1. CdMgSTe (R3m), +1% biaxial strain in the (0001) plane: DD-r2SCANH calculated VBM–CBM gap 2.12 eV
2. Hf₂S₂Se₄Sn (P3m1): rVV10 calculated lowest direct bandgap 1.177 eV
3. Si₆TaV₂ (C222): DFT (r2SCAN) ρ 6.306 g cm⁻³, average nearest-neighbour interatomic distance 2.488 Å, cell length a 4.652 Å, length of lattice vector b 7.982 Å, lattice parameter c 6.401 Å, mean bond length between the V site and its 10 nearest neighbours 2.606 Å
4. AgCLu₂Ru (P4/mmm): LAK formation energy per atom -0.40 eV per atom
5. InAlS2 (C2/c): DFT-PBEsol average volume per atom 23.2 A^3/atom
6. AlInSe₃ (R3c), on the lattice of InAlS3: hybrid DFT (HSE06) calculated VBM–CBM gap 2.15 eV
7. Br₆CaCdInNa (R3): DFT-PBEsol low-frequency dielectric constant 11.0
8. anatase titania, +0.75% uniaxial strain along [100]: Buckingham (force field) average volume per atom 11.4 A^3/atom [lab value: unstrained TiO2 (I41/amd): volume = 11.37 Å³/atom (298 K, diffraction)]
9. ordered LaAl₀.₂₅Ga₀.₇₅ (Cm), +2% biaxial strain in the (001) plane, other dimensions held: vdW-DF3-opt1 D(E) averaged from about 0.2 eV below to about 0.2 eV above EF 1.107 states/eV per atom
10. AlAuTa₂ (P4/mmm): hybrid DFT (HSE06) (remark: without LO-TO splitting) maximum zone-center phonon frequency (no LO-TO splitting) 355 1/cm
11. Al₄CuPtY₂ (Amm2): hybrid DFT (HSE06) calculated VBM–CBM gap 0.00 eV
12. GaMgRu (Pmmm): hybrid DFT (HSE06) lowest ω_opt(Γ) (< 0 if imaginary) 153.7 1/cm
13. Ca2BaTe3 (P-3m1): DFT-PBEsol elastic stiffness constant C13 27.14 GPa, elastic stiffness constant C33 59.25 GPa, elastic stiffness constant C44 29.92 GPa, isotropic Poisson ratio (VRH) 0.256, speed of sound (longitudinal, polycrystalline) 3.719 km/s, transverse sound velocity vt of the polycrystalline aggregate 2.131 km/s
14. Ni₂O₆SbSc (R3): evGW0@r2SCAN (remark: not the ground state; doubtful: the step to a band edge, which was taken from another method's bands, may not hold here) calculated VBM–CBM gap 4.24 eV
15. BiGa₂O₈Sb (Cmmm): DFT-PBEsol (remark: without LO-TO splitting) maximum zone-center phonon frequency (no LO-TO splitting) 728 1/cm
16. Mo2IrNi (Cmmm): DFT (r2SCAN) ρ 13.17 g cm⁻³, average nearest-neighbour interatomic distance 2.654 Å, cell length a 5.309 Å, length of lattice vector b 7.781 Å, lattice parameter c 2.703 Å, mean bond length between the Ir site and its 12 nearest neighbours 2.703 Å
17. GaAl2N2P (Cm): B3LYP calculated VBM–CBM gap 1.66 eV
18. As₃Ga₂In₄Sb₃ (P3m1): DFT-PBEsol formation energy per atom -0.09 eV per atom
19. Hf₃NiRu₂ (P4/mmm): HISS+SOC D(E) averaged from about 0.2 eV below to about 0.2 eV above EF 0.507 states/eV per atom
20. AuCuZr₂ (I4/mmm): DFT (r2SCAN) (remark: doubtful) Drude plasma energy ħω_p averaged over directions 6.350 eV, ωp (basal plane) 6.594 eV
21. Ca₄OPSb (I4mm): DFT-PBEsol average volume per atom 23.2 A^3/atom
22. BiMg₃N (Pm3̄m): r2SCAN+SOC hole effective mass mh* harmonically averaged over directions 0.115 m0
23. Al₄HfSc (F4̄3m): LAK average volume per atom 17.7 A^3/atom
24. BiRhZr (F4̄3m): optB88-vdW calculated VBM–CBM gap 1.01 eV
25. C15 NbCr2 (Fd-3m), +0.5% biaxial strain in the (001) plane: hybrid DFT (HSE06) average volume per atom 13.5 A^3/atom [lab value: unstrained NbCr2 (Fd-3m): volume = 14.13 Å³/atom (diffraction)]
26. BaCaSe2 (P63/mmc): hybrid DFT (HSE06) calculated VBM–CBM gap 2.63 eV
27. SSe₃Te₂Ti₃ (P3m1): rVV10 average volume per atom 24.0 A^3/atom
28. MoNbSi₈W₂ (Cmmm): HISS average volume per atom 13.4 A^3/atom
29. CGe₃Si₆ (Imm2): hybrid DFT (HSE06) average volume per atom 18.8 A^3/atom
30. AlB2-type magnesium diboride (P6/mmm): r2SCAN+D3(BJ) calculated VBM–CBM gap 0.00 eV [lab value: band gap = 0 eV (a metal, no gap)]
31. GeLa₂Zn₃ (Pmm2): DFT-PBEsol lowest ω_opt(Γ) (< 0 if imaginary) 78.47 1/cm
32. Ba₃MoO₆ (C2/m), +2% biaxial strain in the (010) plane, other dimensions held: DFT (r2SCAN) average nearest-neighbour interatomic distance 2.157 Å, shortest Ba–X distance (X in the first shell) 2.618 Å, maximum distance from Ba to its first-shell neighbors 2.821 Å